Simulation summary

Bi2In2Cs in I4/mmm, no. 139
functional: a learned potential, on a structure that the potential relaxed and DFT didn't
volume after relaxation with a machine-learning interatomic potential instead of DFT: 37.15 Å³/atom
ΔE_f with both energy and relaxation from an ML potential instead of DFT: -0.284 eV per atom
MLIP energy above competing phases (MLIP-relaxed structure, no DFT relaxation): -36 meV atom⁻¹

AlPtO2 in R-3m, no. 166
functional: a learned potential, on a structure that the potential relaxed and DFT didn't
volume after relaxation with a machine-learning interatomic potential instead of DFT: 10.19 Å³/atom
ΔE_f with both energy and relaxation from an ML potential instead of DFT: -2.285 eV per atom
MLIP energy above competing phases (MLIP-relaxed structure, no DFT relaxation): 9 meV atom⁻¹

SiAs2 in Pnnm, no. 58
functional: a learned potential, on a structure that the potential relaxed and DFT didn't
volume after relaxation with a machine-learning interatomic potential instead of DFT: 18.59 Å³/atom
ΔE_f with both energy and relaxation from an ML potential instead of DFT: 0.039 eV per atom
MLIP energy above competing phases (MLIP-relaxed structure, no DFT relaxation): 130 meV atom⁻¹
experiment: SiAs2 (Pa-3): volume = 18.21 Å³/atom (diffraction); SiAs2 (Pbam): formation enthalpy = -11.1 kJ/mol (298 K, direct synthesis drop calorimetry)

TiCu2O4 in P4122, no. 91
functional: a learned potential, on a structure that the potential relaxed and DFT didn't
volume after relaxation with a machine-learning interatomic potential instead of DFT: 10.43 Å³/atom
ΔE_f with both energy and relaxation from an ML potential instead of DFT: -1.739 eV per atom
MLIP energy above competing phases (MLIP-relaxed structure, no DFT relaxation): 97 meV atom⁻¹

NaSi2 in P-3m1
functional: a learned potential, on a structure that the potential relaxed and DFT didn't
volume after relaxation with a machine-learning interatomic potential instead of DFT: 21.56 Å³/atom
ΔE_f with both energy and relaxation from an ML potential instead of DFT: 0.095 eV per atom
MLIP energy above competing phases (MLIP-relaxed structure, no DFT relaxation): 108 meV atom⁻¹

CaB5C in P4mm, no. 99
functional: a learned potential, on a structure that the potential relaxed and DFT didn't
volume after relaxation with a machine-learning interatomic potential instead of DFT: 9.44 Å³/atom
ΔE_f with both energy and relaxation from an ML potential instead of DFT: -0.228 eV per atom
MLIP energy above competing phases (MLIP-relaxed structure, no DFT relaxation): 172 meV atom⁻¹

Bi3TaF6 in P-31m
functional: a learned potential, on a structure that the potential relaxed and DFT didn't
volume after relaxation with a machine-learning interatomic potential instead of DFT: 21.93 Å³/atom
ΔE_f with both energy and relaxation from an ML potential instead of DFT: -2.197 eV per atom
MLIP energy above competing phases (MLIP-relaxed structure, no DFT relaxation): 120 meV atom⁻¹

Cs3AlH2CO2 in Pbca, no. 61
functional: a learned potential, on a structure that the potential relaxed and DFT didn't
volume after relaxation with a machine-learning interatomic potential instead of DFT: 20.43 Å³/atom
ΔE_f with both energy and relaxation from an ML potential instead of DFT: -1.136 eV per atom
MLIP energy above competing phases (MLIP-relaxed structure, no DFT relaxation): 271 meV atom⁻¹

InSe in I4/mcm, no. 140
functional: a learned potential, on a structure that the potential relaxed and DFT didn't
volume after relaxation with a machine-learning interatomic potential instead of DFT: 26.80 Å³/atom
ΔE_f with both energy and relaxation from an ML potential instead of DFT: -0.567 eV per atom
MLIP energy above competing phases (MLIP-relaxed structure, no DFT relaxation): 76 meV atom⁻¹
experiment: InSe (phase not stated): formation enthalpy = -28.2 kcal/mol (298 K, combustion calorimetry)

Re2B in I4/mcm, no. 140
functional: a learned potential, on a structure that the potential relaxed and DFT didn't
volume after relaxation with a machine-learning interatomic potential instead of DFT: 11.46 Å³/atom
ΔE_f with both energy and relaxation from an ML potential instead of DFT: -0.150 eV per atom
MLIP energy above competing phases (MLIP-relaxed structure, no DFT relaxation): 80 meV atom⁻¹

MoGaInO6 in P321, no. 150
functional: a learned potential, on a structure that the potential relaxed and DFT didn't
volume after relaxation with a machine-learning interatomic potential instead of DFT: 11.03 Å³/atom
ΔE_f with both energy and relaxation from an ML potential instead of DFT: -1.976 eV per atom
MLIP energy above competing phases (MLIP-relaxed structure, no DFT relaxation): 60 meV atom⁻¹

EuCu3In2 in P6/mmm
functional: a learned potential, on a structure that the potential relaxed and DFT didn't
volume after relaxation with a machine-learning interatomic potential instead of DFT: 19.06 Å³/atom
ΔE_f with both energy and relaxation from an ML potential instead of DFT: -0.210 eV per atom
MLIP energy above competing phases (MLIP-relaxed structure, no DFT relaxation): 90 meV atom⁻¹

Zr2Be4Ba6SiO16 in Fd-3, no. 203
functional: a learned potential, on a structure that the potential relaxed and DFT didn't
volume after relaxation with a machine-learning interatomic potential instead of DFT: 15.57 Å³/atom
ΔE_f with both energy and relaxation from an ML potential instead of DFT: -3.246 eV per atom
MLIP energy above competing phases (MLIP-relaxed structure, no DFT relaxation): 124 meV atom⁻¹

ZnK4SeS2 in Cc, no. 9
functional: a learned potential, on a structure that the potential relaxed and DFT didn't
volume after relaxation with a machine-learning interatomic potential instead of DFT: 30.78 Å³/atom
ΔE_f with both energy and relaxation from an ML potential instead of DFT: -1.201 eV per atom
MLIP energy above competing phases (MLIP-relaxed structure, no DFT relaxation): 73 meV atom⁻¹

B5CN4 in Imma, no. 74
functional: a learned potential, on a structure that the potential relaxed and DFT didn't
volume after relaxation with a machine-learning interatomic potential instead of DFT: 9.12 Å³/atom
ΔE_f with both energy and relaxation from an ML potential instead of DFT: -0.944 eV per atom
MLIP energy above competing phases (MLIP-relaxed structure, no DFT relaxation): 139 meV atom⁻¹

ZnW3V6 in R-3m, no. 166
functional: a learned potential, on a structure that the potential relaxed and DFT didn't
volume after relaxation with a machine-learning interatomic potential instead of DFT: 14.20 Å³/atom
ΔE_f with both energy and relaxation from an ML potential instead of DFT: -0.018 eV per atom
MLIP energy above competing phases (MLIP-relaxed structure, no DFT relaxation): 44 meV atom⁻¹